When BiSCl (Pnma) is measured, the band gap is 1.89 eV (experimental value quoted from Springer Materials). DFT-r2SCAN gives BiSCl in Pnma a calculated band-gap energy of 2.26 eV. DFT-r2SCAN gives RuYH3 in Cmcm, no. 63 a calculated band-gap energy of 0.00 eV.